InAl2NAs2 [Imm2], -1.5% biaxial strain in the (100) plane; HSE; atomic volume 19.2 Å^3/atom
LiO [P-6m2]; DD-r²SCANH; calculated E_gap 6.68 eV [experimental value: LiO (P63/mmc): optical gap 3.0 eV (powder, 295 K, UV/Vis diffuse reflectance)]
N2NiPb2 [Fmmm]; optB88-vdW; D(E) averaged from about 0.4 eV below to about 0.4 eV above EF 0.672 states/eV per atom; maximum spin magnetic moment on a single atom 0.413 μB
Cu2PS4 [I-42m], +1.2% biaxial strain in the (001) plane; r²SCAN; calculated E_gap 0.00 eV
ZrCoZn [Cmcm]; r²SCAN; longest Zr bond length in the first coordination shell 3.324 Å
InLiO2 [I41/amd]; SevenNet-l3i5 (machine-learned potential); atomic volume 11.4 Å^3/atom
SrNi2Cu3 [P6/mmm], on the lattice of SrNi2Zn3; r²SCAN; mean NN distance 2.591 Å; mean Cu-site bond distance (CN = 8) 2.599 Å
BeCd4SeTe4 [R3m]; r²SCAN50; calculated Eg (direct) 3.758 eV
LiSrP [P-6m2]; r²SCAN; atomic volume 22.5 Å^3/atom
CaMn2O8 [P-3m1]; optB88-vdW (remark: without LO-TO splitting); highest Γ-point phonon frequency 981 cm-1
B2MgRh2 [I4/mmm]; HSE; D(E) averaged from about 0.2 eV below to about 0.2 eV above EF 0.101 states/eV per atom
AuTi4Zn [P4/mmm]; LAK; formation enthalpy -0.25 eV per atom